Calculated properties

As2Be2CsRb [Cm] by r2SCAN+rVV10 shifted to the HSE06 gap → computed E_onset − Eg 0.46 eV, direct absorption onset at α = 10 μm⁻¹ 2.83 eV, optical absorption coefficient for vertical transitions at a wavelength of 589 nm 0.00 per μm, limiting efficiency of a 0.5-micrometre-thick solar cell based on the direct absorption spectrum 11.3 %
GeP2Se6 [R3] by r2SCAN+rVV10 shifted to the HSE06 gap → n∞ 3.13, electronic contribution to the dielectric constant 9.80, refractive index at a wavelength of 589 nm 3.25, Δn(λ → ∞) 0.516, birefringence (λ = 589 nm) 0.294, direct absorption onset at α = 1 μm⁻¹ 1.34 eV
BiTaO4 [Pnna] by DFT (r2SCAN) → number of electrons in occupied 2p states per O atom 4.9, mean energy of the filled oxygen 2p states measured from the valence band edge -2.44 eV
Sr2RuZn6 [P-3m1] by DFT (r2SCAN) → free-carrier plasma frequency 3.30 eV, RMS Fermi velocity 4.03 ×10⁵ m/s, λ × ρ0 20.5 ×10⁻¹⁶ Ω m², ωp,min 3.18 eV, ωp,max 3.36 eV, product of bulk resistivity and mean free path (ρ0λ) along the optimal axis 20.1 ×10⁻¹⁶ Ω m²
luzonite-type As4GaIn3 [P-43m] by r2SCAN+rVV10 → Pugh ratio (K/G) 1.97, longitudinal speed of sound 4.36 km/s, transverse acoustic velocity 2.40 km/s, average speed of sound 2.67 km/s, Debye temperature TD 266 K, minimum phonon thermal conductivity 0.57 W/m·K
Ba2O6RuSc [Fm-3m] by hybrid DFT (HSE06) → computed minimum direct band gap 2.15 eV
CoTa8 [I4/mmm] by DFT (r2SCAN) → free-carrier plasma frequency 4.96 eV, RMS Fermi velocity 4.35 ×10⁵ m/s, λ × ρ0 9.50 ×10⁻¹⁶ Ω m², ωp,min 4.23 eV, ωp,max 6.16 eV, product of bulk resistivity and mean free path (ρ0λ) along the optimal axis 5.91 ×10⁻¹⁶ Ω m²
In4GaBi2 [Cmmm] by r2SCAN+rVV10 → small-sphere absorption in water over the 400–700 nm range 9.4 μm²/μm³, small-sphere absorption in water over the 700–1350 nm range 1.9 μm²/μm³
AuP3Pr2 [Pnma] by DFT (r2SCAN) → cell volume per atom 22.4 A^3/atom; vs lab value: volume = 21.60 Å³/atom (diffraction)
AsC2V4Zn [P-6m2] by DFT (r2SCAN) → number of electrons in occupied 3d states per V atom 4.0, occupied V 3d band center relative to the Fermi level -2.68 eV, number of electrons in occupied 3d states per Zn atom 10, occupied Zn 3d band center relative to the Fermi level -6.98 eV, number of electrons in occupied 2p states per C atom 3.3, occupied C 2p band center relative to the Fermi level -4.58 eV
AsCsRb2S4 [I-42m] by r2SCAN+rVV10 → ΔE_hull 97 meV atom⁻¹, atomization energy per atom 3.21 eV per atom, ρ_calc 2.98 g/cm³
AsCuO5Zn [Pnnm] by DFT (r2SCAN) → band gap pressure coefficient -30.3 meV/GPa, computed bandgap volume deformation potential αV 2.24 eV, computed direct band gap deformation potential ∂Eg,dir/∂ln V 2.24 eV, bulk modulus under hydrostatic loading 74.2 GPa